Q: What does optB86b-vdW give for the (010) face of platinum digermanide in Pnnm (12.4 Å film)?
A: The density of states within about 0.2 eV of the Fermi level is 0.436 states/eV per atom.

Task: estimate the GGA-PBEsol result for a Ru$_{\mathrm{Co}}$ center in CaF2-type cobalt disilicide (1 in 8).
Answer: density of states within about 0.4 eV of the Fermi level 0.382 states/eV per atom

Q: What does r²SCAN give for an In$_{\mathrm{Ge}}$ center (site 4 of 4) in ordered PtGe$_{0.5}$Si$_{0.5}$ in Pm (1 in 8) (remark: doubtful: the average over energy may be far from the value at the Fermi level itself, and can even change the other way)?
A: The density of states within about 0.4 eV of the Fermi level is 0.235 states/eV per atom.

Q: What does r²SCAN give for a W$_{\mathrm{Sc}}$ center (site 2 of 2) in InCdSc$_{6}$ in P$\bar{6}$m2 (1 in 18)?
A: The substitution energy is 1.14 eV.

Task: estimate the DFT-LDA result for a V$_{\mathrm{Hf}}^{×}$ center in Ir$_{2}$TiHfSi$_{4}$ in Pm (32-atom cell).
Answer: density of states within about 0.4 eV of the Fermi level 0.514 states/eV per atom

Task: estimate the GGA-PBEsol result for Ca2I3Br in C2/m.
Answer: hole mass (harmonic mean over directions) 0.804 m_e and energy of mixing from CaBr2 and CaI2 in the Pnnm structure 6.877 meV/atom

Task: estimate the r²SCAN result for a neutral Mg vacancy in MgGeTi2O6 in R3 (40-atom cell, from the pure elements) (remark: doubtful: it includes the strain energy of another functional's geometry).
Answer: formation energy 3.08 eV

Q: What does PBE+D3(BJ) give for a 2D sheet of 4H-tin disulfide in P6$_{3}$mc (2 layers)?
A: The mean distance to the nearest neighbour is 2.583 Å, the height between the outermost atoms is 8.828 Å and the mean spacing of the layers is 5.863 Å.

Task: estimate the GGA-PBEsol result for AuAg3 in P-6m2.
Answer: density of states within about 0.4 eV of the Fermi level 0.272 states/eV per atom

Q: What does r²SCAN give for the (10$\bar{1}$0) face of NbTa$_{2}$P$_{3}$ in P$\bar{6}$2m (19.7 Å film)?
A: The surface energy is 2.65 J/m².

Task: estimate the GGA-PBEsol result for the (10$\bar{1}$0) face of wurtzite beryllium oxide in P6$_{3}$mc (7.0 Å film).
Answer: surface energy 1.50 J/m²

Task: estimate the GGA-PBEsol result for the (110) face of Al$_{4}$CuPt in Cmme (6.6 Å film).
Answer: computed band gap 0.00 eV

Q: What does WC give for the (110) face of zincblende gallium bismuthide (11.4 Å film) (remark: doubtful)?
A: The density of states within about 0.2 eV of the Fermi level is 0.048 states/eV per atom.

Task: estimate the r²SCAN result for the (111) face of L12 PtFe$_{3}$ in Pm$\bar{3}$m (8.6 Å film) (remark: doubtful).
Answer: density of states within about 0.2 eV of the Fermi level 1.166 states/eV per atom

Task: estimate the HSE06@PBE result for a 2D sheet of tin dioxide.
Answer: computed widest gap near the Fermi level 4.394 eV and computed gap between filled and empty levels 4.394 eV

Task: estimate the r²SCAN result for Ti$_{4}$Ca$_{2}$SrBaO$_{12}$ in I4/mmm.
Answer: formation energy -3.40 eV per atom

Task: estimate the GGA-PBEsol result for the (11$\bar{2}$0) face of copper chromium diselenide in R3m (3.7 Å film).
Answer: work function 4.83 eV

Task: estimate the GGA-PBE result for a Pb$_{\mathrm{i}}^{×}$ center in PbSnAg$_{5}$O$_{6}$ in P312 (26-atom cell).
Answer: density of states within about 0.4 eV of the Fermi level 0.134 states/eV per atom

Q: What does GGA-PBE give for the (001) face of MnMgGe in P4/nmm (19.3 Å film)?
A: The magnetic moment is 0.67 μB per atom.

Q: What does GGA-PBE give for the (11$\bar{2}$0) face of TaAlCSi in R3m (4.6 Å film)?
A: The density of states within about 0.2 eV of the Fermi level is 0.359 states/eV per atom.

Q: What does r2SCAN+D4+SOC give for the (11$\bar{2}$0) face of Hg$_{2}$Na in P6/mmm (10.3 Å film)?
A: The work function is 3.69 eV.

Task: estimate the GGA-PBEsol result for the (010) face of bismuth selenoiodide in Pnma (6.3 Å film).
Answer: electron affinity 4.19 eV
In experiments on BiSeI (Pnma), the electron affinity is 4.1 eV (film, UPS ionisation energy minus the measured optical gap).

Q: What does PW91 give for the (11$\bar{2}$0) face of ordered Ge$_{0.25}$Si$_{0.75}$ in R3m (9.7 Å film, hydrogen-capped)?
A: The electron affinity is 3.64 eV.

Task: estimate the GGA-PBE result for the (11$\bar{2}$0) face of gamma-molybdenum monocarbide (5.8 Å film).
Answer: work function 4.23 eV
As measured, MoC (phase not stated) has a work function of 3.8 eV.

Q: What does GGA-PBEsol give for C15 V$_{2}$Hf in Fd$\bar{3}$m?
A: The density of states within about 0.4 eV of the Fermi level is 1.969 states/eV per atom.

Q: What does PET-OMat-S (machine-learned potential) give for B8As4BiSb3 in I-4m2?
A: The shear modulus (Hill average) is 87.84 GPa, the Young's modulus (Hill average) is 206.2 GPa, the highest zone-centre vibration of the computed cell is 685.9 cm⁻¹, the energy of mixing from B2AsSb and B2AsBi in the P-4m2 structure is 2.411 meV/atom, the Poisson's ratio (Hill average) is 0.174 and the longitudinal speed of sound in a polycrystal is 6.056 km/s.

Q: What does GGA-PBEsol give for the (100) face of FeCo in Cmmm (8.3 Å film)?
A: The magnetic moment is 2.24 μB per atom.

Task: estimate the GGA-PBEsol result for the (001) face of cadmium oxide in Fm$\bar{3}$m (21.5 Å film) (remark: doubtful: it includes the strain energy of another functional's geometry).
Answer: surface energy 0.76 J/m²
In the lab, CdO (Fm-3m) shows a mean surface energy of 0.5 J/m² (rough surface enthalpy from heat of dissolution of powder, heat of solution calorimetry).

Task: estimate the PET-OMat-S (machine-learned potential) result for CuAu-ordered InGaP2 in P-4m2.
Answer: energy of mixing from GaP and InP in the F-43m structure 22.42 meV/atom

Q: What does PBE0@PBE give for a 2D sheet of ordered Hf$_{0.75}$Zr$_{0.25}$Se$_{2}$ in C2/m (2 layers)?
A: The electron affinity is 4.39 eV.

Q: What does MEAM (force field) give for the (11$\bar{2}$0) face of hexagonal close-packed yttrium (5.4 Å film)?
A: The surface energy is 1.63 J/m².

Task: estimate the PET-OMAD-S (machine-learned potential) result for the (11$\bar{2}$0) face of BiPt$_{2}$Lu$_{2}$Sb in R3m (9.2 Å film).
Answer: surface energy 1.15 J/m²